With PET-OMat-S (machine-learned potential), we obtain for SrCdBiF (P4/nmm, tetragonal) (+2% uniaxial deformation along [110]) (remark: without LO-TO splitting) a top optical phonon of 214 cm-1.
Calculations on TaAu (Cmme, orthorhombic) with DFT (r2SCAN) (remark: without LO-TO splitting) yield a top optical phonon of 184 cm-1.
With DFT (PBEsol), we obtain for monoclinic fergusonite LuNbO₄ (biaxially strained by +2% in the (001) plane, cell otherwise fixed) (remark: without LO-TO splitting) a top optical phonon of 781 cm-1.
Calculations on CoNi₂Ga₃ (P4/mmm, tetragonal) with DFT (PBEsol) (remark: without LO-TO splitting) yield a top optical phonon of 238 cm-1.
Calculations on kesterite Li₂CuPS₄ with DFT (r2SCAN) (remark: without LO-TO splitting) yield a top optical phonon of 511 cm-1.
With DFT (r2SCAN), we obtain for Sc₂O₂S (C2/c, monoclinic) (remark: without LO-TO splitting) a top optical phonon of 612 cm-1.
With DFT (r2SCAN), we obtain for CaLaCu (Cmcm, orthorhombic) (remark: without LO-TO splitting) a top optical phonon of 159 cm-1.
Calculations on SnGeO3 (R-3) with r2SCAN+rVV10 (remark: without LO-TO splitting) yield a top optical phonon of 730 cm-1.
With DFT (r2SCAN), we obtain for CuScO₂ (Pna2₁, orthorhombic) (at the lattice parameters of CuGaO₂) (remark: without LO-TO splitting) a top optical phonon of 640 cm-1.
Calculations on stannite Cu₂HgGeS₄ (-2.25% uniaxial deformation along [110]) with MACE-MPA-0 (machine-learned potential) (remark: without LO-TO splitting) yield a top optical phonon of 332 cm-1.
With BEEF-vdW, we obtain for Zn2ScPd3 (P4/mmm) (remark: without LO-TO splitting) a top optical phonon of 240 cm-1.
With DFT (r2SCAN), we obtain for Ba2CuO2F (R-3m) (+2% biaxial strain in the (0001) plane, other dimensions held) (remark: without LO-TO splitting) a top optical phonon of 629 cm-1.
Calculations on Sc₄As₃S (Cmmm, orthorhombic) ((001) plane strained biaxially by -1%) with DFT (PBEsol) (remark: without LO-TO splitting) yield a top optical phonon of 294 cm-1.
With DFT (r2SCAN), we obtain for Fr₄CuBr₃ (Cmmm, orthorhombic) (remark: without LO-TO splitting) a top optical phonon of 78 cm-1.
With PET-MAD-S 1.6 (machine-learned potential), we obtain for ordered TiIn₀.₂Al₀.₈ (P4/mmm, tetragonal) (remark: without LO-TO splitting) a top optical phonon of 328 cm-1.
As measured, Zr0.5Ti0.5O2 (zirconium titanate, Zr/Ti disordered, Pbcn) has a highest zone-centre phonon of 790 cm⁻¹ (powder, Raman spectroscopy). Calculations on ordered Zr₀.₅Ti₀.₅O₂ (I4̄m2, tetragonal) with DFT (PBEsol) (remark: without LO-TO splitting) yield a top optical phonon of 655 cm-1.